| Formula | Space group | Case | lab value | Method | Remark | Result |
|---|---|---|---|---|---|---|
| tetragonal ZnLa2C2 | I4/mmm | - | - | MACE-MPA-0 (machine-learned potential) | - | elastic constant C44 37.20 GPa; isotropic Poisson ratio (VRH) 0.275; polycrystalline longitudinal elastic wave velocity vl 4.568 km s⁻¹; shear sound speed (polycrystalline) 2.545 km s⁻¹; θD from the mean sound velocity 311.0 K |
| orthorhombic MnGeO2 | Cmc21 | ε_biax = -1% in the (010) plane | - | rev-vdW-DF2 | - | largest on-site spin moment 4.100 μ_B; energy relative to the unstrained structure 1.182 meV atom⁻¹; avg. in-plane stress (+ = tension) -1.211 GPa |
| Nb5W | Cmmm | - | - | LAK | - | electronic density of states near the Fermi level (within about 0.2 eV) 1.169 states/eV per atom |
| tetragonal VGe2 | I4/mmm | - | - | r2SCAN meta-GGA | - | elastic constant C13 74.82 GPa; elastic constant C33 295.5 GPa; elastic constant C44 150.9 GPa; isotropic Poisson ratio (VRH) 0.186; polycrystalline longitudinal elastic wave velocity vl 6.294 km s⁻¹; shear sound speed (polycrystalline) 3.907 km s⁻¹ |
| orthorhombic FePtPd3Ir3 | Pmm2 | - | - | DFT-LDA | - | magnetic moment per atom 0.42 μB per atom |
| monoclinic Ca2CdO3 | C2/m | - | - | SevenNet-l3i5 (machine-learned potential) | - | V/N 14.0 Å3/atom |
| tetragonal CaMnAlIn2 | P4/mmm | - | - | PET-OMat-S (machine-learned potential) | not the ground state | V/N 23.5 Å3/atom |
| orthorhombic PbCd4Te5 | Imm2 | - | - | HSE06 hybrid DFT | - | calculated electronic band gap 1.81 eV |
| L12 Mn3Ge | - | ε_biax = +0.8% in the (111) plane | - | PET-OMat-S (machine-learned potential) | - | energy relative to the unstrained structure 1.764 meV atom⁻¹; avg. in-plane stress (+ = tension) 2.868 GPa |
| hexagonal CuCoAl | P-62m | - | - | r2SCAN meta-GGA | - | magnetic moment per atom 0.32 μB per atom |
| cubic BaSrNiSbO6 | F-43m | - | - | r2SCAN meta-GGA | - | V/N 12.5 Å3/atom |
| Zr2TiS4Se2 | P3m1 | - | - | PET-MAD-S 1.6+D3(BJ) (machine-learned potential) | - | lowest zone-centre optic mode frequency (negative when imaginary) 20.92 cm^-1 |
| tetragonal GeIn2Te4 | I-4 | - | - | PET-MAD-S 1.6 (machine-learned potential) | - | lowest zone-centre optic mode frequency (negative when imaginary) 30.52 cm^-1 |
| tetragonal NbTe4 | P4/mcc | +1.5% uniaxial strain parallel to [001] | unstrained NbTe4 (P4/mcc): volume 27.67 Å³/atom (diffraction) | PET-OMAD-S+D3(BJ) (machine-learned potential) | - | V/N 26.9 Å3/atom |
| monoclinic Pt3Si4 | C2/m | - | - | GGA-PBEsol | - | electronic density of states near the Fermi level (within about 0.2 eV) 0.342 states/eV per atom |
| cubic MgLa3O | Pm-3m | - | - | r2SCAN meta-GGA | - | V/N 26.9 Å3/atom |